rev-vdW-DF2 gives As1 Cr1 Se4 (C2/m, #12) (↑↑ spin arrangement) a net spin moment of 0.3 μ_B/atom.
v2-sregTM predicts that Sc3O (P6322) (+1.5% biaxial strain in the (0001) plane, other dimensions held) has an electronic DOS in a window of about ±0.2 eV centered on the Fermi energy of 1.384 states/eV per atom.
PBEsol gives LiInTe2 (I-42d) (on the lattice of LiGaTe2) a lowest optical phonon frequency at Γ (imaginary shown as negative) of 25.85 1/cm, a mean clamped-ion dielectric constant of 7.573 and a mean long-wavelength refractive index of 2.752.
HSE12s gives gamma′-Ni3Al (Pm-3m) (+1.6% uniaxial strain along [111]) an electronic DOS in a window of about ±0.2 eV centered on the Fermi energy of 0.220 states/eV per atom, a DOS spin polarization near E$_{F}$ of 9.83 % and a maximum local spin moment of 0.877 Bohr magnetons. Measurements on unstrained Ni3Al (cubic Cu3Au type (L1_2), Pm-3m) find an ordered moment of 0.075 μB (for Ni, magnetisation).
r2SCAN gives Ba2 Lu1 O6 W1 (P4/mmm, #123) (P4/mmm-type order, 67% pairs of dissimilar atoms) a D$_{calc}$ of 8.306 g cm⁻³ and an average nearest-neighbour interatomic distance of 2.194 Å.
rVV10 predicts that Cl1 Mn1 Mo1 S4 (P4/nmm, #129) has a G$_{Hill}$ of 13.60 GPa, an E$_{Hill}$ of 35.51 GPa, a maximum local spin moment of 3.345 Bohr magnetons and a ν (Hill average) of 0.305.
PET-OMat-S (machine-learned potential) gives Ta4 Zr1 (I4/m, #87) a lowest optical phonon frequency at Γ (imaginary shown as negative) of 94.17 1/cm.
MS-PBEl predicts that Hf1 Mg1 Rh4 Zn2 (P4/mmm, #123) (remark: doubtful: it includes the strain energy of another functional's geometry) has a ΔE$_{f}$ of -0.7 eV per atom.
EAM (force field) predicts that Ni7 Ti1 (P-6m2, #187) has an average volume per atom of 12 A^3/atom.
vdW-DF3-opt2 gives C18H8N4O2 (C2/m) (at 2 GPa) (remark: doubtful) an electron effective mass of 1.20 m0.
MS-B86bl gives Pb1 Ta8 (I4/mmm, #139) an average volume per atom of 18 A^3/atom.
LDA gives C14 TaCo$_{2}$ (P6$_{3}$/mmc, #194) a calculated bandgap of 0.0 eV.
r2SCAN gives Cr2 W5 (C2/m, #12) a calculated bandgap of 0.0 eV.
PBEsol gives Ag1 Pd2 Zn1 (Fm-3m, #225) (initial space group I4/mmm) a ΔE$_{f}$ of -0.3 eV per atom.
r2SCAN predicts that Cu3 P1 S1 Se3 (Cm, #8) has an average volume per atom of 20 A^3/atom.
PET-MAD-S 1.6 (machine-learned potential) predicts that Ta1 V4 W5 (P4/mmm, #123) (remark: without LO-TO splitting) has a highest Γ-point phonon frequency of 302 1/cm.
TM gives Fe3CoPt2 (P2/m) (-2.4% biaxial strain in the (010) plane) an electronic DOS in a window of about ±0.2 eV centered on the Fermi energy of 0.497 states/eV per atom, a DOS spin polarization near E$_{F}$ of -40.37 % and a maximum local spin moment of 2.861 Bohr magnetons.
v2-sregTM gives Ni7 Rh1 (Fm-3m, #225) an electronic DOS in a window of about ±0.2 eV centered on the Fermi energy of 1.327 states/eV per atom, a DOS spin polarization near E$_{F}$ of -68.48 % and a maximum local spin moment of 0.819 Bohr magnetons.
HSEsol predicts that Br2 Cl4 Cs1 Pt1 Rb1 (I-4m2, #119) has a lowest optical phonon frequency at Γ (imaginary shown as negative) of 35.98 1/cm.
SevenNet-l3i5 (machine-learned potential) predicts that Al4 Au3 Mg2 Sr2 Zn1 (Cm, #8) has an average volume per atom of 22 A^3/atom.
WC gives an atomically thin sheet of cobaltous iodide an electronic DOS in a window of about ±0.2 eV centered on the Fermi energy of 1.718 states/eV per atom, a DOS spin polarization near E$_{F}$ of -55.93 % and a maximum local spin moment of 2.275 Bohr magnetons.
r2SCAN gives In5BN5As (Cm) a ⟨d$_{NN}$⟩ (As site, 4-fold coordination) of 2.677 Å.
PBEsol predicts that C5 Nb1 Si2 Ti2 (P3m1, #156) has a bulk modulus K of 189 GPa.
HSE06 gives Ni1 V1 (P4/mmm, #123) (+1% uniaxial deformation along [001]) an electronic DOS in a window of about ±0.2 eV centered on the Fermi energy of 0.506 states/eV per atom and a mean carrier speed at the Fermi energy of 6.270 10⁵ m/s.
B1WC gives α-trilithium nitride a calculated bandgap of 2.1 eV. As measured, it has a band gap of 2.18 eV (hexagonal alpha-Li3N, single crystal, optical measurement).
HSE06 predicts that yttrium hypocarbide (R-3m, #166) has a calculated bandgap of 0.0 eV. As measured, Y2C (R-3m) has a band gap of 0 eV (metallic, no gap).
SevenNet-l3i5 (machine-learned potential) gives Co2 Mn1 Se4 (C2/m, #12) (remark: without LO-TO splitting) a highest Γ-point phonon frequency of 265 1/cm.
PET-OMAD-S (machine-learned potential) predicts that Cs2 Pd1 Se2 (Immm, #71) has a ΔE$_{f}$ of -0.9 eV per atom.
PBEsol+D3(BJ) gives HBr phase III (Cmc21) (-1.2% biaxial strain in the (001) plane) a harmonic mean of the directional hole effective masses of 1.183 m0.
HSE06 predicts that Cs1 Sc1 Se2 (R-3m, #166) has an electron effective mass of 0.51 m0.
rMS-RPBEl gives Ga4 Hf1 Zn2 Zr1 (I4/mmm, #139) (ε$_{biax}$ = +1% in the (110) plane) a calculated bandgap of 0.0 eV.
MACE-MPA-0 (machine-learned potential) gives Ba2 Fe2 N3 Na1 (C2/c, #15) a lowest optical phonon frequency at Γ (imaginary shown as negative) of 60.13 1/cm.